Simulation summary

Q: What does PET-OMat-S (machine-learned potential) give for Mn2InAl in P4/mmm?
A: The volume is 15.1 Å³/atom.

Q: What does SevenNet-0 (machine-learned potential) give for the cesium potassium sulfide CsKS₂ in Imm2?
A: The volume is 40.5 Å³/atom.

Task: estimate the SevenNet-0 (machine-learned potential) result for InBa₂O₃F in P4/nmm.
Answer: volume 18.2 Å³/atom

Q: What does r2SCAN give for A-type Y₂O₃ in P-3m1 (at 8 GPa)?
A: The volume is 12.9 Å³/atom.
As measured, Y2O3 (Ia-3) at ambient pressure has a volume of 14.81 Å³/atom (diffraction).

Q: What does vdW-DF2 give for the strontium thallium gallium phosphide SrTlGaP₂ in C2/m?
A: The volume is 28.6 Å³/atom.

Q: What does r2SCAN give for the barium gold gallium germanide BaAu₂GaGe in I-4m2 (-0.75% biaxial strain in the (110) plane)?
A: The volume is 23.1 Å³/atom.

Q: What does vdW-DF3-opt1 give for the magnesium mercury oxide Mg₃HgO₄ in P-43m?
A: The volume is 13.2 Å³/atom.

Q: What does SevenNet-0 (machine-learned potential) give for the barium rhodium gallium arsenide BaRh₂GaAs in I4mm (+1% biaxial strain in the (100) plane)?
A: The volume is 21.7 Å³/atom.

Task: estimate the vdW-DF3-opt2 result for SiGeS2 in Cm.
Answer: volume 22.8 Å³/atom

Task: estimate the HSE06 result for intermetallic InLiSn in F-43m.
Answer: volume 22.7 Å³/atom
Experimentally, it has a volume of 24.80 Å³/atom (diffraction).

Task: estimate the PET-MAD-S 1.6 (machine-learned potential) result for TiAl3-type Pd₃Ta.
Answer: volume 15.2 Å³/atom
When it is measured, the volume is 15.01 Å³/atom (diffraction).

Task: estimate the r2SCAN result for the scandium sulfide ScS in P6₃/mmc.
Answer: volume 18.0 Å³/atom
In experiments on ScS (Fm-3m), the volume is 17.23 Å³/atom (diffraction).